Simulation summary

At the r²SCAN level, Ti3NbRu4 (Pmmm) shows a formation energy from the elements of -0.70 eV/atom. According to HSE06, monoclinic SrCdH2O2F2 (#6) (fixed CaCdH2O2F2 cell) has a computed smallest direct gap of 5.206 eV. At the HSE06 level, hexagonal MoPd3 (#194) (remark: without LO-TO splitting) shows a highest-frequency Γ mode without LO–TO splitting of 240 cm⁻¹. According to r²SCAN, Zr2Ti2BiSb (I4mm) has a cell volume per atom of 21.2 Å³ per atom. According to HSE06, tetragonal ordered LiIn0.5Ga0.5Se2 (#82) (external pressure of 1.5 GPa) has a cell volume per atom of 23.9 Å³ per atom. According to PBEsol+D3, orthorhombic BaZn2O3 (#71) has a formation energy from the elements of -2.05 eV/atom. According to HSE06, Ca2AgAs (Fm-3m) (remark: doubtful: the k-points may have missed a band edge, or a crossing of bands) has a computed Eg of 0.29 eV. According to PBEsol, hexagonal Ta3W2N5 (#187) (fixed Ta3Nb2N5 cell) (remark: doubtful) has a 300 K lattice-scattering resistivity in the basal plane of 120.9 micro-ohm cm, a c-axis electron-phonon resistivity at room temperature of 114.3 micro-ohm cm, a dimensionless electron–phonon coupling λel-ph of 2.456 and an electron mean free path (EMFP) at room temperature of 2.170 nm. At the AM05 level, tetragonal ordered Mg0.8Hg0.2O (#87) (remark: without LO-TO splitting) shows a highest-frequency Γ mode without LO–TO splitting of 588 cm⁻¹. At the Stillinger-Weber (force field) level, rhombohedral Cd5ZnSSe5 (#146) shows a cell volume per atom of 26.3 Å³ per atom. According to r²SCAN+SOC, antiperovskite tetramanganese nitride (uniaxial strain ∥ [001]: +1%) has a net magnetization of 2.82 μ_B/atom. In the lab, unstrained Mn4N (Pm-3m) shows a saturation moment per atom of 0.2 μB (0 K). According to PBEsol, tetragonal Sr4PBiO (#107) has an incompressibility of 44 GPa. At the OFR2 level, beta-strontium disilicide shows a formation energy from the elements of -0.41 eV/atom. As measured, it has a formation enthalpy of -120.9 kJ/mol (298 K, Knudsen effusion mass spectrometry and weight loss). According to PBEsol, trigonal Sr3Ag2Sn2P4 (#164) (fixed Sr3Ag2Zn2P4 cell) has a lowest zone-center optical phonon frequency (negative if imaginary) of 39.58 cm⁻¹. According to PBEsol, trigonal CsMgSbCl6 (#149) (remark: without LO-TO splitting) has a highest-frequency Γ mode without LO–TO splitting of 295 cm⁻¹. According to MS1, tetragonal Ca4SnP (#123) has a formation energy from the elements of -0.76 eV/atom.